Task: estimate the DFT-r2SCAN result for Mg₂N₅NbTi₂ (I4₁/a, tetragonal).
Answer: volume 10 Å3/atom

Task: estimate the DFT-PBE result for FeO₄RbSi (Cm, monoclinic).
Answer: volume 18 Å3/atom

Task: estimate the DFT-r2SCAN result for Na₅O₄Y (P2₁2₁2, orthorhombic).
Answer: volume 15 Å3/atom

Q: What does DFT-r2SCAN give for BrCuFe₂S₃ (Cm, monoclinic)?
A: The volume is 21 Å3/atom.

Task: estimate the DFT-r2SCAN result for Ag₂NiO₄ (Imma, orthorhombic).
Answer: volume 12 Å3/atom

Task: estimate the DFT-r2SCAN result for B₂Zr (Pm-3m, cubic).
Answer: volume 11 Å3/atom
Experiment gives B2Zr (P6/mmm) a volume of 10.18 Å³/atom (diffraction).

Q: What does DFT-HSE06 give for Mg3Zn2BeN4 (I212121)?
A: The volume is 11 Å3/atom.

Q: What does r2SCAN+rVV10 give for CdCu₂O₄ (Fd-3m, cubic)?
A: The volume is 11 Å3/atom.

Q: What does HSEsol give for Br₂Cl₄Rb₂Te (I4/m, tetragonal)?
A: The volume is 32 Å3/atom.

Q: What does r2SCAN+U give for Cl₄CoK (F222, orthorhombic)?
A: The volume is 46 Å3/atom.

Task: estimate the DFT-PBE result for Cr₃P (Pm-3n, cubic).
Answer: volume 11 Å3/atom

Task: estimate the DFT-r2SCAN result for Bi₆Mg₇Pr₂ (P3m1, trigonal).
Answer: volume 30 Å3/atom

Q: What does DFT-r2SCAN give for B₃Cd₄O₁₀Y (Cm, monoclinic)?
A: The volume is 12 Å3/atom.
In experiments on B3Cd4O10Y (Cm), the volume is 11.94 Å³/atom (293 K, diffraction).

Task: estimate the DFT-r2SCAN result for Tl3Mg2F7 (I4/mmm).
Answer: volume 15 Å3/atom

Q: What does r2SCAN+D3 give for SiH4 (I-43m)?
A: The volume is 13 Å3/atom.

Q: What does DFT-r2SCAN give for Cr3Si-type PtTi₃?
A: The volume is 16 Å3/atom.
In experiments on it, the volume is 15.91 Å³/atom (diffraction).

Task: estimate the DFT-PBE result for MnOs₂Si (Fm-3m, cubic).
Answer: volume 13 Å3/atom

Task: estimate the DFT-HSE06 result for monoclinic HoKO₈W₂.
Answer: volume 13 Å3/atom

Task: estimate the HSEsol result for CuK₃S₂ (P4₂/mcm, tetragonal).
Answer: volume 29 Å3/atom

Task: estimate the DFT-PBE result for BrLu₃O₄ (Cmcm, orthorhombic).
Answer: volume 17 Å3/atom

Task: estimate the r2SCAN+U result for K₂MnO₃ (Cmcm, orthorhombic).
Answer: volume 15 Å3/atom

Task: estimate the r2SCAN+rVV10 result for S₄TaTi (C2/m, monoclinic).
Answer: volume 19 Å3/atom

Task: estimate the r2SCAN+U result for Fe2CrF6 (P2).
Answer: volume 12 Å3/atom

Task: estimate the DFT-r2SCAN result for K₂NaSb (P6₃/mmc, hexagonal).
Answer: volume 38 Å3/atom

Task: estimate the DFT-PBE result for AuHf₃O (Pm-3m, cubic).
Answer: volume 17 Å3/atom

Task: estimate the DFT-r2SCAN result for KLaMoNbO₆ (P6₃/mmc, hexagonal).
Answer: volume 13 Å3/atom

Task: estimate the r2SCAN+D4 result for C5H3NI2 (Fmm2).
Answer: volume 16 Å3/atom
Experiment gives C5H3NI2 (Fmm2) a volume of 16.30 Å³/atom (148 K, diffraction).

Q: What does r2SCAN+rVV10 give for LuNaO₂ (C2/c, monoclinic)?
A: The volume is 13 Å3/atom.

Task: estimate the r2SCAN+U+rVV10 result for BrFeKLaO₃ (P4/nmm, tetragonal).
Answer: volume 18 Å3/atom

Q: What does r2SCAN+rVV10 give for SbSmTe (P4/nmm, tetragonal)?
A: The volume is 29 Å3/atom.

Task: estimate the PBE0 result for AlF₆Tl (P4₁22, tetragonal).
Answer: volume 19 Å3/atom

Task: estimate the DFT-r2SCAN result for L21 Fe₂SiV.
Answer: volume 11 Å3/atom
Experiment gives it a volume of 11.15 Å³/atom (diffraction).